Calculated properties

formula, space group, functional, result, experiment
breyite (calcium metasilicate), -, r²SCAN+rVV10, volume 12 Å³ per atom, volume 13.26 Å³/atom (diffraction)
LaPd3O4, Pm-3n, r2SCAN, density 8.38 g/cm³; energy above competing phases 31 meV/atom; cohesive energy 4.99 eV/atom; states at Fermi level 0.39 per eV per atom, -